DFT results

Q: What does r²SCAN+U give for LiMnW2O8 (space group C2/c)?
A: The density is 7.14 g/cm³ and the decomposition energy (negative if stable) is 5 meV per atom.

Q: What does RPA, on RPBE's structures give for the (0 0 1) surface of YPt₂Al₂ (space group I4/mmm, tetragonal) (sites: 2)?
A: The adsorption energy of CO in the random phase approximation is -0.90 eV.

Q: What does DFT (LDA) give for the (1 0 0) surface of GaZr₆N₃ (space group P2₁/m, monoclinic)?
A: The γ_surf is 1.94 J/m².

Task: estimate the DFT-r2SCAN result for UPtGa₅ (space group P4/mmm, tetragonal).
Answer: bulk elastic modulus 105 GPa

Task: estimate the DFT-r2SCAN result for Ba₄Ag (space group P4/nbm, tetragonal).
Answer: largest site-resolved magnetic moment 0.08 Bohr magnetons, μ_0M 0.00 T, Fermi-level spin polarization magnitude 0.00 % and ferromagnetic stabilization energy relative to the lowest competing magnetic order -14 meV per magnetic atom

Task: estimate the HSEsol result for Al₃₂Ge₁₆Te₁₅S (space group P-4, tetragonal).
Answer: calculated band gap with SOC 1.36 eV, density 3.98 g/cm³ and decomposition energy (negative if stable) 8 meV per atom

Q: What does DFT-r2SCAN give for LaMgAg (space group P-62m, hexagonal)?
A: The density is 5.71 g/cm³, the decomposition energy (negative if stable) is -18 meV per atom, the energy of cohesion is 3.11 eV atom⁻¹ and the total DOS at the Fermi energy is 1.04 per eV per atom.

Task: estimate the HSE06+D3 result for Mo₇SF₄₈ (space group Im-3m, cubic).
Answer: calculated band gap 6.02 eV

Task: estimate the DFT-r2SCAN result for interstitial H in Ga2Ti5N3 (space group R-3m).
Answer: interstitial hydrogen binding energy -0.27 eV, ΔV_rel(H_i) 0.4 Å^3 and Δμ_tot of the cell upon incorporation of a single H atom 0.00 Bohr magnetons

Q: What does DFT-r2SCAN give for NiCuSnSb (space group Pmma)?
A: The volume is 18.0 Å³ per atom.

Task: estimate the DFT-r2SCAN result for Th6Mn23-type Hf₆Co₂₃.
Answer: magnetic moment per atom 1.15 Bohr magnetons per atom
Measurements on it find a saturation moment per atom of 0.523 μB (Th6Mn23 type).

Q: What does DFT-r2SCAN give for the (3 1 1) surface of HfPdCuIn (space group F-43m, cubic)?
A: The γ_surf is 1.79 J/m².

Task: estimate the DFT-r2SCAN result for NiAs-type CoAs.
Answer: volume 13.5 Å³ per atom
In experiments on CoAs (Cmcm), the volume is 13.43 Å³/atom (diffraction).

Task: estimate the RPBE result for the (0001) surface of Lu₂Zn₁₇ (space group R-3m, rhombohedral) (remark: relaxed again to a volume 9% larger than its try's).
Answer: E_ad of N using RPBE -0.56 eV

Task: estimate the DFT-r2SCAN result for GdFe3Al9 (space group C2/m).
Answer: elastic shear modulus 85 GPa and Young's modulus 202 GPa

Task: estimate the r²SCAN+rVV10 result for K2TeBr2Cl4 (space group I4/m).
Answer: volume 29.6 Å³ per atom